DFT results

When Sr2CdO2ClBr in I4mm is calculated with r²SCAN, the average volume per atom is 20.8 Å³/atom.
We ran GGA-PBEsol on HfIrGa5 in P4/mmm and found that its formation energy from the elements is -0.43 eV/atom.
We ran rVV10 on Si3GeS8 in I-42m and found that its electron effective mass is 0.42 m0.
When Cd2Mg4SOTe4 in C2 is calculated with GGA-PBEsol, the formation energy from the elements is -0.86 eV/atom.
We ran GGA-PBEsol on Pb2SnSeS2 in C2/c and found that its a is 7.247 Å, its b is 12.58 Å, its c is 7.252 Å, its D_calc is 7.210 g/cm^3, its average nearest-neighbor distance is 2.912 Å and its lattice parameter β (conventional cell) is 109.6 deg.
We ran r²SCAN on Mo2Co in I4/mcm and found that its average volume per atom is 13.8 Å³/atom.
We ran r²SCAN on SnSi7 in I-42m (at 4 GPa) (remark: without LO-TO splitting) and found that its ω_max(Γ) is 532 cm^-1.
When ZnAu3 in Pm-3m is calculated with r²SCAN (remark: doubtful), the average volume per atom is 16.7 Å³/atom. When ZnAu3 (Cmce) is measured, the volume is 16.26 Å³/atom (diffraction).
When Mg2Cd2ZnSe5 in I-4m2 is calculated with TPSSh, the computed Eg (direct) is 2.159 eV.
When MgZn2SeTe2 in P3m1 is calculated with GGA-PBEsol, the lowest q = 0 optical phonon frequency ν_opt (minus sign if imaginary) is 35.39 cm^-1.
We ran r²SCAN on BaIn2AgZn in I4mm and found that its D_calc is 6.896 g/cm^3, its average nearest-neighbor distance is 2.917 Å, its a is 4.641 Å, its c is 12.08 Å and its average In-site bond length (4 nearest neighbors) is 2.866 Å.
When CoNiIn2 in P4/mmm is calculated with r²SCAN, the magnetic moment per atom is 0.29 μ_B/atom.